Computed values

Task: estimate the EAM (force field) result for Ti in Fm-3m.
Answer: bulk modulus 98 GPa
Experiment gives Ti (P63/mmc) a bulk modulus of 106 GPa (298 K).

Q: What does MS2 give for WSeTe in P-6m2?
A: The theoretical band gap is 0.73 eV.

Q: What does DFT (PBEsol) give for Ba2TiO4 in I4/mmm?
A: The mass density is 6.047 g/cm^3, the mean nearest-neighbour (NN) spacing is 2.203 Å, the a-axis lattice constant is 3.996 Å, the cell length c is 13.30 Å and the mean distance between the barium site and the 9 closest atoms is 2.794 Å.
In experiments on Ba2TiO4 (P21/c), the density is 5.3 g/cm³ (pycnometric).

Q: What does DFT-LDA give for ordered Sc0.5In0.25Al0.25N in P2/m (+1.5% strain applied along the [001] axis)?
A: The me* is 0.50 m_e.

Q: What does DFT (PBE) give for ordered W0.875Mo0.125 in C2/m (-0.8% strain applied along the [010] axis)?
A: The mean density of states in a window of roughly ±0.2 eV centred on EF is 0.480 states/eV per atom, the ΔE vs. the undeformed cell is 1.160 meV per atom and the uniaxial tensile stress (negative in compression) is -2.941 GPa.

Task: estimate the rev-vdW-DF2 result for NiSiH6 in P4/mmm.
Answer: mass density 2.279 g/cm^3, mean nearest-neighbour (NN) spacing 1.608 Å, a-axis lattice constant 3.253 Å, cell length c 6.393 Å and average distance from the H site to the atoms in its nearest-neighbour shell 1.618 Å

Task: estimate the DFT (PBE) result for Sn2Si2Ge3C in Fmm2.
Answer: density of states at the Fermi level 0.019 states/eV per atom

Task: estimate the DFT (PBEsol) result for HfMnGe in P-62m.
Answer: mean density of states in a window of roughly ±0.2 eV centred on EF 0.866 states/eV per atom, spin polarisation of the electronic states near the Fermi level -16.50 % and largest single-site spin moment (m_max) 2.224 Bohr magnetons

Task: estimate the SevenNet-l3i5 (machine-learned potential) result for ordered Sc0.25In0.5Al0.25N in Cm.
Answer: E_form -0.69 eV/atom

Q: What does PET-OMat-S (machine-learned potential) give for GeSi2N4 in Pm (-1.2% biaxial strain in the (001) plane)?
A: The V/N is 11.1 Å³/atom.

Task: estimate the PET-OMAD-S (machine-learned potential) result for MoP in P63/mmc (+3% strain applied along the [1-100] axis).
Answer: ΔE vs. the undeformed cell 7.674 meV per atom and uniaxial tensile stress (negative in compression) 5.773 GPa

Task: estimate the DFT (PBE) result for NaCuHfN2 in P-4m2.
Answer: E_form -0.68 eV/atom

Q: What does r2SCAN meta-GGA give for CsCl-type RuSi?
A: The bulk modulus is 283 GPa.

Q: What does DFT (PBE) give for Sr2HfPbO6 in P4/mmm (remark: doubtful)?
A: The hole conductivity effective mass (directional harmonic mean) is 0.600 m_e.

Q: What does DFT (PBEsol) give for rutile TiO2 (+3% strain applied along the [110] axis)?
A: The frequency of the lowest Γ-point optical mode (negative values denote imaginary frequencies) is -165.0 cm^-1, the ⟨ε∞⟩ is 7.870 and the directionally averaged long-wavelength refractive index is 2.805.
Measurements on unstrained TiO2 (rutile, P42/mnm) find an electronic permittivity of 7.37 (weighted mean over directions) and a refractive index of 2.903 (at 589 nm, higher of two principal indices).

Q: What does HSEsol give for ordered Hf0.25Zr0.25Ti0.5Se2 in Pmm2 (+1.8% shear, axes [100] and [010])?
A: The theoretical minimum vertical band gap is 0.653 eV.

Q: What does DFT (PBEsol) give for a sheet of GeSe (isotropic in-plane strain of +3%)?
A: The EA is 3.62 eV.

Q: What does PBE+D3 give for AgAsBr4 in C2/m (remark: doubtful: it includes the strain energy of another functional's geometry)?
A: The E_form is -0.55 eV/atom.

Task: estimate the rVV10 result for a sheet of NiCl2.
Answer: net magnetic moment μ 0.66 μB/atom

Task: estimate the DFT (PBEsol) result for Zr6CP5 in C2/m.
Answer: V/N 17.2 Å³/atom

Task: estimate the PBE+D3(BJ) result for ordered NbS1.25Se0.75 in P3m1.
Answer: V/N 19.6 Å³/atom

Q: What does DFT (PBEsol) give for AuPAsI in Pmm2 (remark: doubtful)?
A: The cell length c is 6.110 Å.

Q: What does DFT (PBEsol) give for ReMoS2Te2 in P3m1?
A: The mean density of states in a window of roughly ±0.2 eV centred on EF is 0.424 states/eV per atom.

Task: estimate the DFT (PBEsol) result for HfZr2N3 in I4/mmm (-0.8% uniaxial strain along [001]).
Answer: V/N 11.6 Å³/atom

Task: estimate the DFT (PBE) result for CoNiSi4 in P4/mmm (+2% uniaxial strain along [001]).
Answer: V/N 13.1 Å³/atom

Task: estimate the r2SCAN meta-GGA result for ordered In0.5Al0.5N in Pna21 (+1% strain applied along the [010] axis).
Answer: d_max from N to its first coordination shell 1.904 Å and strain averaged over the two transverse directions -0.288 %

Q: What does PET-OMat-S (machine-learned potential) give for cubic perovskite SrHfO3 (at p = 5 GPa)?
A: The frequency of the lowest Γ-point optical mode (negative values denote imaginary frequencies) is 36.76 cm^-1.

Task: estimate the DFT (PBE) result for Li3VO4 in Pmn21 (+0.8% uniaxial strain along [010]).
Answer: static dielectric constant 7.0
In experiments on unstrained Li3VO4 (Pmn21), the static permittivity is 6.65 (powder, microwave dielectric measurement).

Task: estimate the DFT (PBEsol) result for fluorite-type SrCl2 in Fm-3m.
Answer: G_Hill 15.07 GPa, VRH Young's modulus 40.00 GPa, C11 73.47 GPa, C12 21.17 GPa and C44 10.24 GPa
When it is measured, the shear modulus is 14.34 GPa (fluorite, 300 K, Hill average of single-crystal constants, pulse ultrasonic elastic constants), the C11 is 70.2 GPa, the C12 is 16.4 GPa (195 K, ultrasonic pulse echo) and the C44 is 9.72 GPa (195 K, ultrasonic pulse echo).

Task: estimate the HSE06@PBE result for PbSi5C6 in P3m1.
Answer: theoretical minimum vertical band gap 1.903 eV

Task: estimate the SevenNet-l3i5 (machine-learned potential) result for Pb3HfTi2O9 in Pmm2.
Answer: V/N 13.9 Å³/atom

Q: What does DFT-LDA give for WSTe in R3m (remark: doubtful: it includes the strain energy of another functional's geometry)?
A: The E_form is -0.51 eV/atom.